[HSE06@PBE] CaCd2P2 (P-3m1): calculated band gap = 1.5 eV [measured: band gap 1.58 eV (powder, photoluminescence)]